PBE+D3(BJ) run on rhombohedral WS2 finished: volume = 17.4 Å³ per atom [measured: volume 17.74 Å³/atom (diffraction)]
DFT (PBEsol) run on alpha-LiBO2, Cl-on-O substitution (Cl(O)) (4-fold site), on 1 of 16 sublattice sites finished: substitution energy = 4.80 eV
DFT (PBE) run on TiHfN [Cmmm], neutral Ti on the Hf site (Ti(Hf)), 24-atom cell, chemical potentials of the pure elements finished: defect formation energy = 0.09 eV
r2SCAN meta-GGA run on HfTe2 [P-3m1], neutral Hf-site vacancy (V(Hf)), 27-site supercell, μ_Hf at the Hf-rich limit (remark: doubtful: it includes the strain energy of another functional's geometry) finished: defect formation energy = 4.39 eV